Calculated properties

| Compound | Symmetry | Case | Method | Remark | Theoretical bandgap [eV] | measured |
|---|---|---|---|---|---|---|
| LaCuS2 | P2_1/c | under uniaxial strain of +2% in the [010] direction | PBE | - | 1.2 | - |
| ordered Sn0.25Si0.75O2 | C2 | - | HSE06@PBE | - | 5.3 | - |
| Zr3S4 | Cmmm | (100) biaxial strain, ε∥ = +3%, ε⊥ = 0 | GFN1-xTB (tight binding) | - | 0.0 | - |
| Rb2AuInBr6 | Fm-3m | - | HSEsol | - | 0.0 | - |
| Hf2SiN4 | Fd-3m | biaxially strained by +1% in the (111) plane | SCAN | - | 0.0 | - |
| CaBeS4 | P2_1/c | - | HSE06@PBE | - | 2.8 | - |
| GeSnSSe | R3m | +2% biaxial strain in the (0001) plane | HSE06 | - | 0.3 | - |
| SnSi2O6 | C2 | - | HSE06@PBE | - | 5.3 | - |
| YBiGa2O6 | R3 | - | PW91 | - | 2.8 | - |
| alpha-WO3 | P4/nmm | - | B3PW91 | - | 1.9 | WO3 (monoclinic, P21/c): band gap 2.61 eV (powder, UV-vis diffuse reflectance) |
| TeMoO6 | Cmmm | - | HSE06@PBE | - | 2.2 | - |
| β-quartz GeO2 | - | - | HSE06@PBE | - | 4.9 | GeO2 (rutile, P42/mnm): band gap 4.68 eV (10 K, optical absorption) |
| Na2CO3 | C2/m | biaxially strained by +1.2% in the (100) plane | revPBE+D3(BJ) | - | 4.3 | - |
| TiTa2NbO8 | Immm | under uniaxial strain of +3% in the [100] direction | PBEsol | - | 0.0 | - |
| B2 RbCl | - | biaxially strained by +1% in the (111) plane | HSE06 | - | 6.0 | unstrained RbCl (rock salt, Fm-3m): band gap 8.5 eV (mostly low-temperature values) |
| ordered In0.5Sc0.5N | Pna2_1 | under uniaxial strain of -2.4% in the [100] direction | vdW-DF | - | 2.3 | - |
| Hf2GeSiO8 | Cmm2 | +3.6% shear strain between [001] and [100] | GLLB-SC | - | 5.3 | - |
| ordered Ge0.5Si0.5O2 | P-42_1m | - | r²SCAN+D3(BJ)-ATM | - | 4.0 | - |
| ordered Sc0.25In0.25Al0.5N | P3m1 | biaxially strained by -0.75% in the (11-20) plane | PBE | - | 1.6 | - |
| HfO2 | P42/nmc | -0.8% uniaxial strain along [100] | B3LYP | - | 6.6 | unstrained HfO2 (phase not stated): band gap 5.8 eV (approximate value) |
| FeOCl-type ZrNBr | - | - | HSE06@PBE | - | 3.1 | - |
| La2Pd2ZnSn | Pc | - | RPBE | - | 0.0 | - |
| ordered Cs0.5Rb2.5AuGe4 | Pmm2 | (001) biaxial strain, ε∥ = -2.4%, ε⊥ = 0 | PBE0@PBE | doubtful: the step to a band edge, which was taken from another method's bands, may not hold here | 1.9 | - |
| ordered In0.8Ga0.2Bi | I-4m2 | - | PBE | - | 0.0 | - |